First-principles data

InI (indium(I) iodide) in P63/mmc, hexagonal / DFT-LDA / ΔE_f -0.61 eV atom⁻¹ [experiment: InI (orthorhombic, Cmcm): formation enthalpy = -116 kJ/mol]
rock-salt strontium telluride in Fm-3m, cubic / GGA-PBE / ν (Hill average) 0.240 / polycrystalline P-wave velocity 3.552 km/s / isotropic aggregate V_S 2.076 km/s / θ_D^el 204.0 K
BaCu2S2 in I4/mmm, tetragonal, +2% equibiaxial strain in (001) / GGA-PBEsol / computed bandgap 0.23 eV [experiment: unstrained BaCu2S2 (α, Pnma): band gap = 2.3 eV]
zinc-blende gallium phosphide in F-43m, cubic, +0.8% equibiaxial strain in (001) / revTPSS / m_h* (harmonic average over directions) 0.209 m₀ / strain energy 0.922 meV per atom / average in-plane normal stress (+ tensile, − compressive) 1.056 GPa [experiment: unstrained GaP (F-43m): hole mass = 0.6 m_e (weighted average)]
rhombohedral antimony, -1.5% equibiaxial strain in (10-10) / PET-MAD-S 1.6 (machine-learned potential) / strain energy 2.401 meV per atom / average in-plane normal stress (+ tensile, − compressive) -0.840 GPa
NaPd in Fd-3m / GGA-PBE / mean Fermi velocity ⟨v_F⟩ 4.602 10⁵ m/s
PtCuAl3 in P3m1, trigonal / GGA-PBEsol / ΔE_f -0.60 eV atom⁻¹
Cd2BeSeTe2 in I-4m2, tetragonal / r²SCAN / conduction-band effective mass 0.14 m₀
Na4HI3 in Pm-3m, cubic / PET-OMAD-S (machine-learned potential) / Voigt–Reuss–Hill shear modulus 9.91 GPa / modulus of elasticity (Hill average) 24.90 GPa / maximum zone-centre phonon frequency ω_max of the modelled cell 249.5 cm-1 / ν (Hill average) 0.256 / polycrystalline P-wave velocity 3.051 km/s / isotropic aggregate V_S 1.746 km/s
wurtzite boron phosphide in P63mc, hexagonal, pressure: 2 GPa / PBEsol on HSE06 bands+SOC (remark: doubtful) / isotropically averaged electron mobility μ_e at room temperature 3420 cm²/Vs / ab-plane electron mobility μ_e at room temperature 2739 cm²/Vs / 300 K electron mobility along the crystallographic c-axis 4783 cm²/Vs / orientation-averaged mobility of holes at room temperature 1949 cm²/Vs / hole mobility in the ab plane at room temperature 2097 cm²/Vs [experiment: BP (F-43m): hole mobility = 500 cm²/(V s) (1e+18 carriers per cm³, 295 K); BP (F-43m) at ambient pressure: electron mobility = 40 cm²/(V s) (300 K); BP (adamantine, F-43m) at ambient pressure: hole mobility = 500 cm²/(V s) (300 K, Hall mobility); BP (zincblende, F-43m) at ambient pressure: electron mobility = 120 cm²/(V s), electron mobility = 40 cm²/(V s) (300 K, approximate)]
Si2GeC in P-4m2, tetragonal / r²SCAN / density of states within about 0.4 eV of the Fermi energy 0.120 states/eV per atom
B2 cobalt aluminide, uniaxially strained by +2% along [001], zero transverse strain / DFT-LDA / density of states within about 0.2 eV of the Fermi energy 0.437 states/eV per atom
rock-salt TiN in Fm-3m, +2% uniaxial strain along [111], other dimensions held / r²SCAN / computed bandgap 0.00 eV [experiment: unstrained TiN (rock-salt (B1), Fm-3m): band gap = 0 eV (a metal, no gap)]
zinc-blende CdS in F-43m / PET-OMAD-S (machine-learned potential) / ΔE_f -0.63 eV atom⁻¹ [experiment: formation enthalpy = -147.6 kJ/mol (powder, 298 K, oxide melt drop solution calorimetry)]
Ti2Ag in I4/mmm, tetragonal / GGA-PBEsol / density 6.794 g/cm3 / mean NN distance 2.807 Å / lattice parameter a 2.883 Å / cell length c 11.97 Å / avg. NN distance at the Ag site (8 neighbors) 2.889 Å [experiment: a = 2.95 Å (MoSi2 type (C11b))]
PbSb2O6-type strontium metaantimonate / PET-OMAD-S (machine-learned potential) / elastic constant C44 37.76 GPa / ν (Hill average) 0.292 / polycrystalline P-wave velocity 5.307 km/s / isotropic aggregate V_S 2.877 km/s / θ_D^el 391.4 K